Simulation summary

| Crystal | Space group | System | Method | Remark | Result | measured |
|---|---|---|---|---|---|---|
| CuBi2S3F | P21/m | - | r²SCAN-L | doubtful: so small a gap may close between the k-points | theoretical band gap 0.03 eV | - |
| AuPd<sub>2</sub>Te<sub>6</sub> | P-31m, No. 162 | P-31m ordering, 67% unlike pairs | SevenNet-l3i5 (machine-learned potential) | - | mean atomic volume 25.9 Å³/atom | - |
| AuS$_{2}$I | C222$_{1}$ | - | PET-OMat-S+D3(BJ) (machine-learned potential) | - | formation energy per atom -0.15 eV per atom | - |
| ordered ZrI$_{2}$Br$_{0.5}$Cl$_{0.5}$ | Pm | at 6 gigapascals | SCAN | - | mean density of states in a window of roughly ±0.2 eV centred on E$_{F}$ 0.353 states/eV per atom | - |
| Au2CuIn4 | R-3m | - | r²SCAN+rVV10 | - | mean density of states in a window of roughly ±0.2 eV centred on E$_{F}$ 0.364 states/eV per atom | - |
| UGeSe | I4/mmm | uniaxial [001] strain of +1% | mBEEF | - | total magnetic moment per atom 0.71 Bohr magnetons per atom | - |
| Ta2W2Cu | I4/mmm | - | DFT-LDA | - | mean atomic volume 15.4 Å³/atom | - |
| Cr$_{2}$TiVN$_{4}$ | Cm | - | PET-OMat-S (machine-learned potential) | - | minimum optical phonon frequency ω$_{min}$ at the Γ point (imaginary modes negative) 71.10 cm^-1 | - |
| ScAgNiGa | P-6m2 | - | PET-OMat-S (machine-learned potential) | - | formation energy per atom -0.40 eV per atom | - |
| FePt3 | Cmcm | - | PET-OMat-S (machine-learned potential) | not the ground state | formation energy per atom -0.18 eV per atom | FePt3 (Pm-3m): formation enthalpy = -82.78 kJ/mol (high-temperature direct synthesis calorimetry) |
| CdSnBr6 | R-3 | - | r2SCAN meta-GGA | - | hole effective mass m$_{h}$* harmonically averaged over directions 0.853 m0; median optical excitation energy 6.301 eV | - |
| BiTe | F$\bar{4}$3m | - | DFT-LDA | doubtful | mean density of states in a window of roughly ±0.2 eV centred on E$_{F}$ 0.786 states/eV per atom; mean magnitude of the group velocity on the Fermi surface 6.489 10⁵ m/s | - |
| ordered Mg$_{0.25}$Hg$_{0.75}$Se$_{0.25}$S$_{0.25}$Te$_{0.5}$ | Cm | - | HSE06 hybrid DFT | - | theoretical lowest direct band-gap energy E$_{dir}$ 0.554 eV | - |
| Sr$_{3}$Sb$_{2}$P | P$\bar{6}$2m | under +2.4% shear between [1$\bar{1}$00] and [11$\bar{2}$0] | HSE06 hybrid DFT | - | nearest-neighbor distance averaged over all atoms 2.936 Å; distance from phosphorus to the closest atom in its first coordination shell 2.314 Å; maximum first-shell P–neighbour separation r$_{max}$ 2.314 Å | - |
| C7H4I2O | P21 | - | r²SCAN+D3(BJ) | - | hole effective mass m$_{h}$* harmonically averaged over directions 1.117 m0 | - |
| TiSOCl$_{6}$ | P$\bar{1}$ | at 2 gigapascals | r²SCAN+D3(BJ) | - | mean atomic volume 21.7 Å³/atom | - |